crystal, symmetry, theory, volume [Å³/atom], experiment
orthorhombic YRh4Ge2, Pnma, DFT (r2SCAN), 15.5, -
tetragonal ordered Cd0.2Zn0.8Se, I-4, r²SCAN+rVV10, 23.5, -
monoclinic MgSbF5, P21/c, r²SCAN+rVV10, 13.4, -
rhombohedral CeNi(BO3)2, R-3, r²SCAN+U, 10.6, -
CrSi2-type TaGe2, -, DFT (PBEsol), 15.8, volume 15.79 Å³/atom (diffraction)
rhombohedral La2Pd15Cd2, R-3m, DFT (r2SCAN), 17.6, -
CaSO4, P6222, r²SCAN+rVV10, 14.6, volume 14.73 Å³/atom (diffraction)
MnP-type PdSi, Pnma, DFT (r2SCAN), 14.8, volume 14.65 Å³/atom (diffraction)
tetragonal Ba2LuO4, I4/mmm, DFT (r2SCAN), 17.5, -
RaCa2Y6O12, P-6, DFT (r2SCAN), 14.7, -
monoclinic Sc2Mn3Al, C2, DFT (r2SCAN), 17.7, -
Fe5Sn2B, I4/mcm, DFT (r2SCAN), 13.7, -